DFT results

tetragonal BiOCl (No. 129) by vdW-DF-cx => energy of formation -1.42 eV per atom [expt.: formation enthalpy -87.3 kcal/mol (298 K)]
marcasite-type OsP2 by r2SCAN => energy of formation -0.61 eV per atom [expt.: formation enthalpy -31.5 kcal/mol (298 K)]
Cr2GaC (No. 194) by optB88-vdW => energy of formation -0.14 eV per atom
monazite EuPO4 by optB86b-vdW => energy of formation -2.88 eV per atom [expt.: formation enthalpy -1870 kJ/mol, or -3.231 eV/atom (powder, 298 K, oxide melt solution calorimetry)]
B1 CaSe by r²SCAN+rVV10 => energy of formation -2.34 eV per atom [expt.: formation enthalpy -88 kcal/mol (298 K)]
C14 GdRu2 by r²SCAN0 => energy of formation -0.35 eV per atom [expt.: formation enthalpy -65.1 kJ/mol (powder, direct synthesis calorimetry)]
filled skutterudite PrFe4P12 by AM05 => energy of formation -0.73 eV per atom
Heusler Pd2ZrIn by r2SCAN => energy of formation -0.75 eV per atom
BaGd2ZnO5 (No. 62) by RPBE => energy of formation -2.63 eV per atom
C15 YFe2 (No. 227) by BLYP => energy of formation -0.12 eV per atom
Fe2P (No. 189) by r²SCAN+D3 => energy of formation -0.36 eV per atom [expt.: formation enthalpy -38.3 kcal/mol (298 K)]
Li2ZrF6 (No. 162) by optB88-vdW => energy of formation -3.64 eV per atom
rhombohedral perovskite PrAlO3 by PBE0 => energy of formation -3.41 eV per atom
ThRh3 (Pm-3m) by PBEsol => energy of formation -0.68 eV per atom [expt.: formation enthalpy -241 kJ/mol (high-temperature direct synthesis calorimetry)]
CsAg5Te3 (P42/mnm) by vdW-DF-cx => energy of formation -0.27 eV per atom
cubic Mg2Sn by r²SCAN, corrected for spin-orbit coupling => energy of formation -0.26 eV per atom [expt.: formation enthalpy -76.57 kJ/mol (antifluorite, 300 K)]
rock-salt SrTe (No. 225) by vdW-DF2 => energy of formation -1.87 eV per atom
Heusler Co2TiSn by BLYP => energy of formation -0.23 eV per atom [expt.: formation enthalpy -154 kJ/mol (powder, 298 K, high-temperature direct synthesis calorimetry)]
corundum-type Mg4Ta2O9 by vdW-DF2 => energy of formation -3.21 eV per atom
K2CuGa3Se6 (No. 15) by HSE06 => energy of formation -0.95 eV per atom
NiO (No. 225) by PET-OMATPES (a learned potential that was trained on r²SCAN), at its own relaxed structure and not DFT's => energy of formation -1.08 eV per atom [expt.: formation enthalpy -58.4 kcal/mol (NaCl type, 298 K)]
crednerite CuMnO2 by RPBE => energy of formation -1.14 eV per atom
cubic BaZrO3 (No. 221), geometry optimized with r2SCAN by RPA (remark: from hcp Zr) => energy of formation -3.59 eV per atom [expt.: formation enthalpy -1769 kJ/mol (cubic, 298 K)]
Nb2CAs MAX phase by HSEsol => energy of formation -0.85 eV per atom
cubic BaSnO3 by PBEsol => energy of formation -2.30 eV per atom
Sr(NO3)2 (No. 205) by RPBE => energy of formation -0.96 eV per atom [expt.: formation enthalpy -978 kJ/mol (298 K)]
orthorhombic GeS2 (Fdd2) by rev-vdW-DF2 => energy of formation -0.33 eV per atom [expt.: GeS2 (P21/c): formation enthalpy -125 kJ/mol (at 298 K, by fluorine bomb calorimetry)]
MgAl2O4 spinel (Fd-3m) by r2SCAN => energy of formation -3.27 eV per atom [expt.: formation enthalpy -549.5 kcal/mol (spinel, 298.15 K, activity-corrected Al-Mg melt equilibrium)]
W5B21 (No. 176) by r²SCAN+D3 => energy of formation -0.24 eV per atom
Ga4SnS7 (No. 7) by r²SCAN0 => energy of formation -0.83 eV per atom
K2Hg3Sn2S8 (No. 41) by rVV10 => energy of formation -0.55 eV per atom
langasite-type Sr3Ga3TaSi2O14 by revPBE => energy of formation -2.52 eV per atom